B2 YZn (Pm-3m, No. 221) by r2SCAN -> N(E) within ~0.2 eV of E_F 0.911 states/eV per atom, Fermi-surface average of v_F 3.816 10⁵ m/s
ordered CdS0.5Te0.5 (Cm, No. 8) by PW91 -> conduction-band effective mass 0.07 m_0
chromium nickel arsenide (CrNiAs) (P-62m, No. 189), +6.75% [11-20]/[1-100] shear strain by revPBE -> N(E) within ~0.2 eV of E_F 0.372 states/eV per atom, spin polarization around the Fermi energy 15.49 %, largest local magnetic moment (spin contribution) 3.414 Bohr magnetons, E_strain 11.72 meV atom⁻¹, shear stress component 3.847 GPa; vs experiment: unstrained CrNiAs (P-62m): ordered moment = 1.25 μB (powder, for Cr, neutron diffraction)
ordered AlAs0.75Sb0.25 (Amm2, No. 38) by PBEsol -> K_0 66 GPa
ZnHgSSe (Pmm2, No. 25), (001) biaxial strain, ε_∥ = +3%, ε_⊥ = 0 by PBEsol -> E_strain 16.05 meV atom⁻¹, mean in-plane normal stress in the tension-positive convention 3.470 GPa
Ba2YTaO6 (P4/mmm), +2% uniaxial strain along [110] by mBJ -> computed minimum direct energy gap 3.689 eV; vs experiment: unstrained Ba2YTaO6 (Fm-3m): band gap = 4.6 eV (powder, diffuse reflectance)
V6CN5 (P2/m, No. 10), (001) plane strained biaxially by +2% by PBEsol -> volume per atom 8.7 Å3/atom
Sb4NBr (P3m1), on the lattice of Sb4NI by PBE -> N(E) within ~0.4 eV of E_F 0.398 states/eV per atom
hafnium platinum cobalt silicide (HfPt2CoSi4) (Pm, No. 6) by PBE -> formation energy -0.49 eV/atom
InPS4 (I-4, No. 82), (100) plane strained biaxially by +1.5% by r2SCAN -> E_strain 1.640 meV atom⁻¹, mean in-plane normal stress in the tension-positive convention 0.694 GPa
hafnium manganese germanide (HfMn6Ge6) (P6/mmm, No. 191) by PBE -> computed gap between occupied and unoccupied bands at the sampled k-points (may overestimate the band gap, reported as 0 below 0.1 eV) 0.00 eV
HgZn3SeSTe2 (Cm) by LDA -> volume per atom 25.4 Å3/atom
SiGe11 (P3m1, No. 156), +1.5% uniaxial deformation along [11-20], cell otherwise fixed by PET-OMat-S (machine-learned potential) -> E_strain 1.817 meV atom⁻¹, applied uniaxial stress (σ > 0 for tension) 1.635 GPa
Ag-In compound AgIn (P4/mmm, No. 123), (001) plane strained biaxially by +2.4% by r2SCAN+D4 -> N(E) within ~0.2 eV of E_F 0.341 states/eV per atom, Fermi-surface average of v_F 12.05 10⁵ m/s, mean in-plane normal stress in the tension-positive convention 2.051 GPa
Fe-Co-Ni compound Fe8Co5Ni3 (P2/m, No. 10) by MACE-MPA-0 (machine-learned potential) (remark: doubtful: it relaxed to a cell whose proportions differ from the given one's by over 8%) -> formation energy -0.01 eV/atom
TaSbO5 (I4mm, No. 107) by PBEsol -> volume per atom 18.4 Å3/atom
gallium indium nitride (Ga5InN6) (P3m1, No. 156) by PBE (remark: without LO-TO splitting) -> maximum zone-center phonon frequency (no LO-TO splitting) 693 1/cm
strontium aluminum hafnium oxide (SrAl2HfO6) (P4/mmm, No. 123) by PBEsol -> conduction-band effective mass 0.55 m_0
Cu-Rh-Al compound CuRhAl (Pmmm, No. 47) by PET-OMat-S (machine-learned potential) -> G_H 49.29 GPa, Hill Young's modulus E_H 130.5 GPa, ν_VRH 0.324, speed of sound (longitudinal, polycrystalline) 5.356 km s⁻¹, polycrystalline transverse sound velocity 2.732 km s⁻¹, θ_D^el 360.1 K
Ge3SiO8 (C2), -0.8% biaxial strain in the (010) plane by PET-MAD-S 1.6+D3(BJ) (machine-learned potential) -> volume per atom 13.9 Å3/atom
Co2Ni2SiGe (P-6m2, No. 187), 6 GPa by PBE -> volume per atom 11.0 Å3/atom
Fe-Pt-Pd-Ni compound FePtPd3Ni3 (P-4m2, No. 115) by EAM (force field) -> volume per atom 13.0 Å3/atom
TiS2 (titanium disulfide) (P-3m1, No. 164), (0001) plane strained biaxially by -3% by LDA -> volume per atom 16.4 Å3/atom; vs experiment: unstrained TiS2 (P-3m1): volume = 18.96 Å³/atom (diffraction)
ScTlS2 (P63/mmc), +1% biaxial strain in the (10-10) plane by r2SCAN -> E_strain 1.630 meV atom⁻¹, mean in-plane normal stress in the tension-positive convention 1.112 GPa